Simulation summary

At the vdW-DF-C09 level, TiCaN2 (I-42d) shows a volume per atom of 13.9 Å³ per atom. As measured, TiCaN2 (Pmmn) has a volume of 13.41 Å³/atom (293 K, diffraction).

At the DFT (PBEsol) level, Li2AsPSe4 (Cm) shows a volume per atom of 20.0 Å³ per atom.

According to r2SCAN+D3(BJ), cubic AlAs has a volume per atom of 22.6 Å³ per atom. When it is measured, the volume is 22.67 Å³/atom (diffraction).

According to MACE-MPA-0 (machine-learned potential), rock-salt InN has a volume per atom of 12.9 Å³ per atom. As measured, InN (P63mc) has a volume of 15.39 Å³/atom (diffraction).